Q: What does r2SCAN give for K4FeNi3F12 (Cmmm)?
A: The largest spin moment on one atom is 3.710 μB.

Q: What does EAM (force field) give for intermetallic TaCu (P6̄m2)?
A: The volume is 14.3 Å³/atom.

Task: estimate the Stillinger-Weber (force field) result for ordered Cd₀.₂Hg₀.₄Zn₀.₄Te (Imm2) (+2.25% uniaxial strain along [100], other dimensions held).
Answer: energy relative to the unstrained cell 3.714 meV/atom and uniaxial stress, positive in tension 1.671 GPa

Q: What does PET-OMAD-S+D3(BJ) (machine-learned potential) give for bismuth iodide (BiI₃) (P3̄) (+3.6% biaxial strain in the (0001) plane)?
A: The energy relative to the unstrained cell is 7.758 meV/atom and the mean in-plane stress, positive in tension is 0.766 GPa.

Q: What does GW (G₀W₀@PBE) give for rutile TiO₂ (+2.25% shear strain between [100] and [001])?
A: The computed smallest direct gap is 3.197 eV.
Measurements on unstrained TiO2 (rutile, P42/mnm) find a smallest direct gap of 3.2 eV.

Q: What does PBE give for ordered Sn₀.₅Ge₀.₅O₂ (Cmmm) (+1.5% biaxial strain in the (010) plane)?
A: The energy relative to the unstrained cell is 7.962 meV/atom and the mean in-plane stress, positive in tension is 7.797 GPa.

Task: estimate the GLLB-SC result for BaSi₆N₈ (Imm2) (+5.4% shear strain between [001] and [010]).
Answer: computed smallest direct gap 6.004 eV

Task: estimate the SCAN result for cubic perovskite SrNbO₃ (remark: doubtful: the k-mesh, or the interpolation on it, may be too coarse).
Answer: density of states at the Fermi level 0.253 states/eV per atom

Q: What does PBE give for intermetallic Dy₂Pt₂Ni₃Sn₃ (Ibam)?
A: The volume is 19.4 Å³/atom.

Q: What does SevenNet-0+D3(BJ) (machine-learned potential) give for HfSn₃S₇Se (P3m1) (at 4.5 GPa)?
A: The volume is 20.3 Å³/atom.

Q: What does r2SCAN give for Li2CdSnS4 (Pmn21) (-1.5% biaxial strain in the (010) plane)?
A: The electron effective mass is 0.30 m_e.

Q: What does r2SCAN give for TiWCN (R3m)?
A: The volume is 10.0 Å³/atom.

Q: What does MACE-MPA-0 (machine-learned potential) give for manganese cobalt copper antimonide (Mn₂CoCuSb₂) (P4̄m2) (+1.5% biaxial strain in the (100) plane)?
A: The volume is 18.1 Å³/atom.

Q: What does PET-OMAD-S (machine-learned potential) give for rubidium indium selenide (RbIn₃Se₂) (P3̄m1) (on the lattice of RbAu3Se2) (remark: without LO-TO splitting)?
A: The highest zone-center phonon is 181 cm-1.

Task: estimate the PBE+D3(BJ) result for WVS₃Se (P3m1).
Answer: lattice constant a 3.177 Å, lattice constant c 12.10 Å, density 6.434 g/cm³, mean distance to the nearest neighbour 2.393 Å, shortest distance from W to its first shell of neighbours 2.411 Å and longest distance from W to its first shell of neighbours 2.413 Å

Task: estimate the r2SCAN result for Y6ScInN8 (R-3m).
Answer: lattice constant a 3.420 Å, lattice constant c 66.33 Å, density 5.969 g/cm³ and mean distance to the nearest neighbour 2.401 Å

Task: estimate the PBEsol result for Ta4Nb4SiCN4 (C222) (-3% biaxial strain in the (001) plane).
Answer: longest distance from C to its first shell of neighbours 2.154 Å and strain normal to the (001) plane 2.609 %

Q: What does r2SCAN give for ordered Cd₀.₂₅Zn₀.₇₅S₀.₅Te₀.₅ (Cmm2) (+1% biaxial strain in the (010) plane)?
A: The longest distance from Cd to its first shell of neighbours is 2.766 Å and the strain normal to the (010) plane is -0.708 %.

Q: What does PET-OMat-S (machine-learned potential) give for ZnGeO₃ ilmenite (+1% uniaxial strain along [1-100])?
A: The volume is 10.4 Å³/atom.

Q: What does AM05 give for cobalt germanide (CoGe₂) (Cmce) (+1% biaxial strain in the (001) plane, other dimensions held)?
A: The computed band gap is 0.00 eV.
As measured, unstrained CoGe2 (phase not stated) has a band gap of 0 eV (metallic, no gap).

Task: estimate the LDA result for intermetallic FeCo₃ (Cmmm) (+1.2% biaxial strain in the (001) plane).
Answer: computed band gap 0.00 eV

Task: estimate the LDA result for intermetallic Li₃Ga (Fm3̄m) (-1% uniaxial strain along [111]).
Answer: density of states within about 0.2 eV of the Fermi level 0.405 states/eV per atom and mean Fermi velocity 7.934 10⁵ m/s

Task: estimate the PET-OMAD-S (machine-learned potential) result for calcium magnesium zinc arsenide (CaMgZn₄As₄) (P2/m) (-3.6% biaxial strain in the (001) plane) (remark: without LO-TO splitting).
Answer: highest zone-center phonon 253 cm-1

Task: estimate the PBE0 result for zirconium nitride (Zr₃N₄) (I4̄3d).
Answer: computed smallest direct gap 3.440 eV
In the lab, Zr3N4 (cubic Th3P4 type, I-43d) shows a band gap of 1.6 eV (direct; spectroscopy combined with theory, soft X-ray spectroscopy).

Q: What does LAK give for Cr4AlPbC2 (P-6m2)?
A: The density of states within about 0.2 eV of the Fermi level is 0.298 states/eV per atom, the spin polarisation near the Fermi level is -26.42 % and the largest spin moment on one atom is 2.482 μB.

Q: What does PBE give for TiMoRu3Co3 (Pm)?
A: The density of states within about 0.2 eV of the Fermi level is 1.199 states/eV per atom.

Task: estimate the LDA result for HfNbN2 (P4/mmm).
Answer: density of states within about 0.2 eV of the Fermi level 0.420 states/eV per atom, shear modulus (Hill average) 163.4 GPa, Young's modulus (Hill average) 420.4 GPa, elastic constant C11 526.0 GPa, elastic constant C12 333.7 GPa and elastic constant C13 132.1 GPa

Task: estimate the revPBE result for ordered In₀.₅Ga₀.₅N (P4̄m2) (remark: doubtful: the gap is so narrow that the bands may be crossed or inverted).
Answer: computed smallest direct gap 0.143 eV
When In0.5Ga0.5N (alloy, wurtzite, P63mc) is measured, the band gap is 1.75 eV (film, 295 K, optical absorption).

Q: What does SevenNet-l3i5+D3(BJ) (machine-learned potential) give for zincblende AlP (+1.2% biaxial strain in the (110) plane) (remark: without LO-TO splitting)?
A: The highest zone-center phonon is 402 cm-1.
As measured, unstrained AlP (F-43m) has a zone-centre TO phonon of 54.6 meV, or 440 cm⁻¹ (300 K).

Task: estimate the LDA result for ordered Sn₀.₇₅Ge₀.₇₅Si₁.₅N₄ (P1) (remark: doubtful).
Answer: hole mass (harmonic mean over directions) 1.694 m_e

Q: What does r2SCAN+rVV10 give for orthorhombic GeSe (-0.75% uniaxial strain along [001])?
A: The electron effective mass is 0.25 m_e.

Task: estimate the PBEsol result for ordered Na₀.₅Li₀.₅VSe₂ (P2/m) (+1.5% uniaxial strain along [001]).
Answer: magnetic moment 0.50 μB/atom